DFT results

* fcc ruthenium: DFT (LDA) volume per atom 13.2 Å^3/atom [expt.: Ru (P63/mmc): volume = 13.57 Å³/atom (diffraction)]
* rock-salt indium monotelluride, -3% (111) biaxial strain: DFT (r2SCAN) volume per atom 29.3 Å^3/atom [expt.: unstrained InTe (Fm-3m): volume = 29.22 Å³/atom (diffraction)]
* AgTiS2 (P-3m1): WC volume per atom 16.9 Å^3/atom
* rock-salt sodium iodide, under an applied pressure of 1 GPa: PET-OMAD-S (machine-learned potential) volume per atom 31.1 Å^3/atom [expt.: NaI (Fm-3m) at ambient pressure: volume = 33.90 Å³/atom (diffraction)]